DFT results

[optB88-vdW] In₅Cu [Cmmm] (remark: doubtful: the k-mesh, or the interpolation on it, may be too coarse): density of electronic states g(E) within roughly 0.2 eV on either side of the Fermi level = 0.482 states/eV per atom
[PET-OMAD-S (machine-learned potential)] AlIn₄N₃Sb₂ [Cm]: enthalpy of formation = -0.06 eV atom⁻¹
[PET-OMat-S (machine-learned potential)] bismuth oxysulphide (Bi₂O₂S) [Pnnm]: V/N = 18.4 Å^3/atom
[rVV10] C₁₈H₈O₄ [P2₁/c]: electron band mass = 1.66 mₑ
[GGA-PBEsol] FeVTa₆ [Fmmm]: density of electronic states g(E) within roughly 0.4 eV on either side of the Fermi level = 1.034 states/eV per atom
[r²SCAN] Zn₄Mg₂Se₅Te [Cm]: hole effective mass (harmonic mean over directions) = 0.383 mₑ
[vdW-DF-cx] Co₂Ta [I4/mmm] (remark: doubtful: it includes the strain energy of another functional's geometry): enthalpy of formation = -0.05 eV atom⁻¹
[MACE-MPA-0 (machine-learned potential)] Zn₂RuTi₃ [P4/mmm]: B0 = 134 GPa
[LDA] BiLa₂Te [Cmme]: density of electronic states g(E) within roughly 0.4 eV on either side of the Fermi level = 0.427 states/eV per atom
[GGA-PBEsol] ZnIr₃V₂ [P4/mmm], under an applied pressure of 4.5 GPa: V/N = 13.3 Å^3/atom
[r²SCAN] AlNiIrMn [Pmmm] (remark: doubtful: it relaxed to a cell whose proportions differ from the given one's by over 8%): V/N = 13.0 Å^3/atom
[r²SCAN] CdK₂Cs₂AsP [R3̄m], 0% unlike-species pairs, R3̄m ordering: enthalpy of formation = -0.50 eV atom⁻¹
[r²SCAN] Zr4Li [C2/m]: density of electronic states g(E) within roughly 0.2 eV on either side of the Fermi level = 1.028 states/eV per atom
[r²SCAN] Ga4Al3Sb3As4 [Imm2]: hole effective mass (harmonic mean over directions) = 0.151 mₑ
[GGA-PBEsol] InAl3N2As2 [Cmm2]: power reflection coefficient at 589 nm = 17.88 %, n(589 nm) = 2.228, extinction coefficient k at 589 nm = 0.658, n(193 nm) = 1.775, extinction coefficient k at 193 nm = 2.222
[SevenNet-l3i5 (machine-learned potential)] LiRu3C [Pm-3m], on the lattice of LiFe3C: B0 = 640 GPa
[MS-PBEl] Cu3Bi [Pmmn], on the lattice of Cu3Sn: density of electronic states g(E) within roughly 0.2 eV on either side of the Fermi level = 0.282 states/eV per atom
[LDA] Al₄CoRh₂Ru [R3̄m]: density of electronic states g(E) within roughly 0.2 eV on either side of the Fermi level = 0.196 states/eV per atom
[HSE] brownmillerite-type In₂Sr₂O₅, uniaxially strained by -0.5% along [010]: V/N = 15.6 Å^3/atom [measured: unstrained In2Sr2O5 (Ima2): volume 15.46 Å³/atom (diffraction)]
[HSE] PtNbTa [P4/nmm] (remark: doubtful: it includes the strain energy of another functional's geometry): enthalpy of formation = -0.53 eV atom⁻¹
[LDA] ZnCa₂SO₆ [R3̄]: theoretical band-gap energy = 2.09 eV
[EAM (force field)] CuNi₃Co₃ [Cm]: V/N = 11.1 Å^3/atom
[r²SCAN] cubic calcium difluoride, uniaxially strained by -0.5% along [111]: hole effective mass (harmonic mean over directions) = 1.985 mₑ, strain energy Es = 0.099 meV per atom, uniaxial normal stress (compression negative) = -0.473 GPa
[GGA-PBEsol] GaCo₂Ir₂Fe₂Si [P4̄m2]: V/N = 12.2 Å^3/atom